Simulation summary

| Compound | Space group | System | Functional | Remark | Result | expt. |
|---|---|---|---|---|---|---|
| silver cadmium aluminum sulfide (AgCd₂AlS₄) | No. 121 | (100) surface plane, t_film = 14.3 Å | PBEsol | - | electron affinity χ 5.11 eV | - |
| intermetallic ZrCo₄Au | No. 216 | - | HSE06 | - | electronic density of states near the Fermi level (within about 0.4 eV) 0.365 states/eV per atom; spin polarization around the Fermi energy -4.95 %; largest local magnetic moment (spin contribution) 2.031 μ_B | - |
| molybdenum tungsten nickel silicide (MoWNi₄Si₆) | No. 6 | - | r2SCAN | - | ΔEf -0.41 eV/atom | - |
| barium cuprate | No. 152 | (10-10) surface plane, t_film = 16.3 Å | MACE-MPA-0 (machine-learned potential) | - | surface formation energy 0.70 J/m² | - |
| calcium silver nitride (Ca₂AgN) | No. 63 | (001) surface plane, t_film = 14.6 Å | HISS | doubtful: it includes the strain energy of another functional's geometry | surface formation energy 0.60 J/m² | - |
| IrCs₂FCl₅ | No. 107 | (100) surface plane, t_film = 14.2 Å | HSE06 | - | magnetic moment per atom 0.11 μB/atom | - |
| hexagonal perovskite Ta₄Ba₅O₁₅ | - | Ru substituting for Ta (3-fold site), substituted fraction x = 1/4 | BLYP | doubtful | calculated maximum bandgap in the neighbourhood of the Fermi energy 0.861 eV | undoped Ta4Ba5O15 (hexagonal layered perovskite, P-3m1): optical gap = 3.97 eV (powder, 298 K, UV-vis diffuse reflectance) |
| Nb4VC5 | - | (110) film, about 9 Å thick ({321} on the underlying cubic axes) | HSE06 | - | electronic density of states near the Fermi level (within about 0.2 eV) 0.268 states/eV per atom | - |
| ZnCd₃S₂Te₂ | No. 156 | (11-20) surface plane, t_film = 8.5 Å | HSE06 | - | electron affinity χ 3.67 eV | - |
| Sn₂Ge₃SiN₈ | No. 160 | neutral Sn on the Ge site, 28-atom host supercell, chemical potentials taken from the elemental phases | LDA | - | formation energy 1.11 eV | - |
| GaAg₂BS₄ | No. 82 | (100) surface plane, t_film = 13.7 Å | PBEsol | - | surface formation energy 0.72 J/m² | - |
| manganese chromium titanium selenide (MnCr₂TiSe₆) | No. 146 | Sn substituting for Cr (site 1 of 2), substituted fraction x = 1/6 | B3PW91 | doubtful: the run may have ended in a false, metastable or unconverged electronic or spin state | calculated maximum bandgap in the neighbourhood of the Fermi energy 0.943 eV; calculated E_gap (HOMO-LUMO) 0.943 eV; M_tot per cell 1 μ_B | - |
| SrPb2F6 | Immm | - | DD-RSH-CAM | - | calculated maximum bandgap in the neighbourhood of the Fermi energy 7.866 eV; calculated E_gap (HOMO-LUMO) 7.866 eV | - |
| GaAlBP3 | Cm | neutral Li interstitial, 36-atom cell | r2SCAN | - | maximum displacement of a host atom from its unrelaxed position 0.145 Å | - |
| CsFeMo2O8 | P-3 | neutral Cs interstitial, 36-atom cell | r2SCAN | not the ground state | M_tot per cell 14 μ_B; largest local magnetic moment (spin contribution) 3.908 μ_B | - |
| CrPd5P | P4/mmm | - | r2SCAN | - | electronic density of states near the Fermi level (within about 0.4 eV) 0.625 states/eV per atom; spin polarization around the Fermi energy 65.41 %; largest local magnetic moment (spin contribution) 3.619 μ_B | - |
| Ta2CN | P-6m2 | - | r2SCAN | - | ΔEf -0.83 eV/atom | - |
| TiNi2Si6 | P-3m1 | neutral Si vacancy (next to 1 Ni, 3 Si and 3 Ti), 36-atom cell, from the pure elements | vdW-DF-cx | doubtful: it includes the strain energy of another functional's geometry | formation energy 1.29 eV | - |
| Heusler ZrNi2Ga | Fm-3m | - | r2SCAN+SOC | - | calculated band gap 0.00 eV | band gap = 0 eV (a metal, no gap) |
| Y2CF2 | - | (11-20) film, about 7 Å thick (on the ordered crystal's own axes), with Lu for the outermost Y | N12 | - | valence band maximum below the vacuum level 3.05 eV | - |
| Ca3Cu2 | P4/mbm | Zn substituting for Cu, 1 in 12 | r2SCAN+SOC | - | electronic density of states near the Fermi level (within about 0.4 eV) 0.646 states/eV per atom | - |
| tin hafnium niobium sulfide (SnHfNb₂S₈) | No. 10 | - | HSE06+D3(BJ) | - | electronic density of states near the Fermi level (within about 0.4 eV) 0.333 states/eV per atom | - |
| intermetallic Fe₃Co₂Ga | No. 12 | - | r2SCAN | - | average distance d_avg from Co to the 12 nearest atoms 2.598 Å; average distance d_avg from Fe to the 12 nearest atoms 2.606 Å | - |
| Ge8Ru2AsP7 | P1 | middle pair | HSE06 | doubtful: the reference from which the result counts may be unsound | defect–defect interaction energy (negative if attractive) 0.021 eV | - |
| CaCu9Cd2 | P4/mbm | (100) surface, 8.3 Å film | HSE06 | - | calculated band gap 0.00 eV | - |
| intermetallic TaSn₂ | No. 180 | - | r2SCAN | - | a 5.367 Å; lattice parameter c 7.415 Å; density 11.27 g/cc; average nearest-neighbor distance 2.915 Å; minimum nearest-neighbour distance 2.915 Å | - |
| strontium palladium copper antimonide (Sr₂PdCu₄Sb₃) | No. 21 | Bi substituting for Sb (4-fold site), substituted fraction x = 1/9 | PET-OMat-S (machine-learned potential) | - | substitutional energy 0.54 eV | - |
| AlGa₃As₃Sb | No. 8 | - | r2SCAN | - | median of the energy distribution of optical transitions 4.133 eV | - |
| MgYNi2Si2 | P-3m1 | (11-20) surface, 6.0 Å film | HSE06 | - | WF 4.12 eV | - |
| intermetallic Fe₃Ir₃Co₈ | No. 65 | - | r2SCAN | - | ΔEf -0.04 eV/atom | - |
| Y2IrIn | P4/mmm | (110) surface, 4.9 Å film | HISS | - | WF 3.37 eV | - |
| gallium aluminum nitride (Ga₅AlN₆) | No. 21 | neutral N vacancy (next to 4 Ga), 24-atom host supercell, chemical potentials taken from the elemental phases | PBEsol | - | formation energy 3.57 eV | - |